Simulation summary

Q: What does HSEsol give for N(O) (next to 1 Mg and 4 Zn) in trigonal Mg2ZnO3 (#164) (doped with 4.17% nitrogen)?
A: The calculated widest gap near the Fermi level is 1.668 eV, the calculated gap between filled and empty levels is 1.565 eV, the net spin moment of the cell is 1 μB and the largest spin moment on one atom is 0.490 μB.

Q: What does PBE give for a (001) slab of bcc columbium (16.5 Å thick)?
A: The mean distance to the nearest neighbour is 2.806 Å, the distance between the film's outermost nuclei is 14.47 Å and the shortest distance between two atoms is 2.744 Å.

Q: What does r²SCAN give for Ag(Cu) in C15 MgCu2 (sublattice concentration 1/16) (remark: doubtful: it includes the strain energy of another functional's geometry)?
A: The substitution energy is 0.3 eV.

Task: estimate the PBE result for Sc(Hf) in monoclinic ordered Hf0.5Ti0.5Si (#11) (ε_biaxial = -0.8%, strain plane (001) in the ordered-cell basis, Sc doping level 12.5%).
Answer: density of states within about 0.4 eV of the Fermi level 0.372 states/eV per atom

Task: estimate the HSE06 result for SnGeTeSe (P1) (remark: doubtful: it includes the strain energy of another functional's geometry).
Answer: energy of mixing from SnGeTe2 and SnGeSe2 in the Pm structure 12.45 meV/atom

Q: What does PBE+D3 give for a nanosheet of monoclinic As2Sb2SeTe5 (#6) (2 monolayers)?
A: The calculated band gap is 0.4 eV.

Q: What does WC give for a (110) slab of cubic gallium mononitride (14.6 Å thick) (remark: doubtful: it includes the strain energy of another functional's geometry)?
A: The surface energy is 2.0 J/m².

Q: What does r²SCAN give for the (101) surface of ZrO2 (P42/nmc) (11.8 Å film)?
A: The surface energy is 1.3 J/m².
When ZrO2 (tetragonal, P42/nmc) is measured, the mean surface energy is 0.9 J/m² (powder, nanostructure, surface enthalpy, nanocrystalline, area from XRD crystallite size, oxide melt solution calorimetry).

Q: What does PBE+D3(BJ) give for a (11-20) slab of trigonal K2Ge2CS (#156) (3.5 Å thick)?
A: The ionization potential is 2.6 eV.

Task: estimate the PBEsol result for rocksalt titanium(III) nitride (#225).
Answer: volume 9 Å³ per atom
As measured, it has a volume of 9.51 Å³/atom (diffraction).

Q: What does PBE give for a (110) slab of bcc vanadium metal (6.3 Å thick)?
A: The work function is 4.8 eV.
Experimentally, V (Im-3m) has a work function of 4.44 eV (contact potential).

Task: estimate the r²SCAN result for B substituting for Si (site 1 of 2) in Si3GeO8 (C2) (1 in 12).
Answer: net spin moment of the cell 1 μB and largest spin moment on one atom 0.268 μB

Task: estimate the MACE-MPA-0 (machine-learned potential) result for a (110) slab of B2 nickel monoaluminide (10.1 Å thick).
Answer: surface energy 1.6 J/m²

Task: estimate the PBE result for tetragonal Fe2Co2PtNi (#123).
Answer: density of states within about 0.2 eV of the Fermi level 0.889 states/eV per atom, spin polarisation near the Fermi level -66.62 %, largest spin moment on one atom 2.797 μB, shear modulus (Hill average) 69.00 GPa, Young's modulus (Hill average) 185.3 GPa and elastic constant C11 241.4 GPa

Q: What does PBE give for a (311) slab of fcc elemental rhodium (3.4 Å thick)?
A: The density of states within about 0.2 eV of the Fermi level is 1.966 states/eV per atom.

Task: estimate the PBE result for Ga(Zn) (site 1 of 2) in trigonal CdZn2O3 (#156) (sublattice concentration 1/8).
Answer: substitution energy -0.9 eV

Task: estimate the PBE+D3(BJ) result for a nanosheet of 1T-vanadium(IV) telluride (number of layers: 1).
Answer: mean distance to the nearest neighbour 2.682 Å, height between the outermost atoms 3.508 Å and lattice constant a 3.514 Å

Q: What does PBE+D3(BJ) give for Cd(Hg) in trigonal ordered Hg0.5Zn0.5S (#156) (sublattice concentration 1/9) (remark: doubtful: it includes the strain energy of another functional's geometry)?
A: The substitution energy is -1.0 eV.

Q: What does PBE give for a (11-20) slab of trigonal NiCuAl (#156) (4.0 Å thick)?
A: The surface energy is 1.6 J/m².

Task: estimate the HSE06 result for a (001) slab of cubic potassium fluoride (KF) (#225) (5.3 Å thick).
Answer: electron affinity 0.9 eV

Task: estimate the LDA result for orthorhombic Cd3Se2S (#36).
Answer: energy of formation -0.6 eV per atom

Q: What does PET-MAD-S 1.6 (machine-learned potential) give for a (11-20) slab of rhombohedral cadmium tin diarsenide (CdSnAs2) (#166) (4.0 Å thick)?
A: The surface energy is 0.3 J/m².

Task: estimate the vdW-DF result for a sheet of PbFBr (P4/nmm) (1 layer).
Answer: electron affinity 4.5 eV

Q: What does PBEsol give for a (010) slab of orthorhombic AuCdSn8 (#21) (11.8 Å thick) (remark: doubtful)?
A: The density of states within about 0.2 eV of the Fermi level is 0.422 states/eV per atom.